First-principles data

When Pt2TiS2Se4 (Cm) is calculated with HSE06+D3, the mean atomic volume is 20.8 A^3/atom.
We ran GGA-PBEsol on Mg3SiO (Imma) and found that its density of states within about 0.2 eV of the Fermi energy is 0.074 states/eV per atom.
When GaAlBAs3 (Cm) is calculated with AFQMC, the atomisation energy per atom is 3.849 eV per atom.
We ran PET-MAD-S 1.6 (machine-learned potential) on ordered Hf0.25Ti0.75Si0.5Ge0.5 (Pm) and found that its Voigt–Reuss–Hill shear modulus is 81.08 GPa, its aggregate Young's modulus Y (VRH) is 201.5 GPa, its Voigt-Reuss-Hill Poisson ratio ν_VRH is 0.243, its speed of sound (longitudinal, polycrystalline) is 5.921 km/s, its polycrystalline transverse sound velocity is 3.451 km/s and its θD from the mean sound velocity is 452.7 K.
When Ta5WNb6 (Immm) is calculated with GGA-PBEsol (remark: without LO-TO splitting), the top zone-centre optical mode is 208 cm^-1.
Experimentally, unstrained MoCaO4 (tetragonal scheelite, I41/a) has a band gap of 4.5 eV (single crystal, optical absorption). When scheelite-type MoCaO4 (I41/a) (-1% (001) biaxial strain) is calculated with HSE06@PBE, the calculated direct gap Eg,dir is 5.218 eV.
When NaKRbSb (P63mc) is calculated with GGA-PBEsol, the second-order elastic constant C13 is 7.14 GPa, the second-order elastic constant C33 is 23.58 GPa, the second-order elastic constant C44 is 7.65 GPa, the Voigt-Reuss-Hill Poisson ratio ν_VRH is 0.239, the speed of sound (longitudinal, polycrystalline) is 3.028 km/s and the polycrystalline transverse sound velocity is 1.773 km/s.
When Cu3K2RbAs2 (R-3m) is calculated with r²SCAN, the orientationally averaged effective hole mass (harmonic average) is 0.827 m_0, the Voigt–Reuss–Hill shear modulus is 14.12 GPa, the aggregate Young's modulus Y (VRH) is 36.09 GPa, the second-order elastic constant C11 is 44.58 GPa and the second-order elastic constant C12 is 13.84 GPa.
We ran r²SCAN on Rb2CdGeSe4 (I-4) (+4.5% shear strain between [100] and [001]) and found that its electron effective mass is 0.33 m_0.
When RuCo4Pd3 (Cm) is calculated with GGA-PBEsol, the density of states within about 0.2 eV of the Fermi energy is 1.252 states/eV per atom, the spin polarisation of the electronic states near the Fermi level is -33.92 % and the maximum spin magnetic moment on a single atom is 1.932 μ_B.
We ran GAM on TcKCl6 (R-3m) and found that its density of states within about 0.2 eV of the Fermi energy is 1.411 states/eV per atom.
When NiCo2Ti3 (C2/c) (uniaxial strain ε = -2.25% along [001]) is calculated with MACE-MPA-0 (machine-learned potential), the mean atomic volume is 13.4 A^3/atom.
We ran vdW-DF-cx on GaMn2Re (Fm-3m) and found that its average Fermi velocity is 2.561 10⁵ m/s.
We ran WC on CrHf5 (Cmmm) (keeping the Ti5Cr lattice) and found that its density of states within about 0.2 eV of the Fermi energy is 1.022 states/eV per atom.
We ran SevenNet-0 (machine-learned potential) on Pd2Co5 (C2/m) and found that its formation energy per atom is 0.06 eV per atom.
We ran GGA-PBEsol on Sr2Ni4Si3 (I-4m2) and found that its net spin moment is 0.07 μB per atom.